DFT results

europium thiosilicate (P21/m) by r²SCAN -> volume 23.7 A^3/atom [measured: volume = 23.93 Å³/atom (100 K, diffraction)]
CaC2-type strontium carbide by r²SCAN -> magnetic moment 0.00 μB/atom
Ca2Zr3O8 (Pm), NM calculation by r²SCAN -> calculated energy gap 4.46 eV
Fe5Co8Al3 (Pm-3m) by r²SCAN -> ΔHf -0.35 eV atom⁻¹
K2PdBr4Cl2 (I4/mmm) by HSE06 -> calculated energy gap 1.19 eV
BaPtSi3 (I4mm) by PBE -> ΔHf -0.62 eV atom⁻¹
Lu2Y3P4 (C2/m) by r²SCAN -> calculated density 5.70 g/cm³, ΔE vs. competing phases 33 meV/atom, cohesion energy 5.45 eV atom⁻¹, DOS at the Fermi level 0.25 per eV per atom
RbMoN2 (R-3m), NM calculation by PBE -> shear modulus 72 GPa, Young's modulus E 176 GPa
V4WGaC4 (P-6m2), no spin by r²SCAN -> calculated density 8.05 g/cm³, cohesion energy 6.51 eV atom⁻¹, DOS at the Fermi level 0.332 per eV per atom
Cs2NiAs2 (Pnma) by HSE06 -> calculated lowest direct bandgap 1.98 eV
lutetium oxyfluoride (R-3m) by r²SCAN+rVV10 -> ΔHf -4.19 eV atom⁻¹
Cs2Hg3Sn2 (I213) by PBE -> calculated density 5.77 g/cm³, ΔE vs. competing phases 47 meV/atom, cohesion energy 1.40 eV atom⁻¹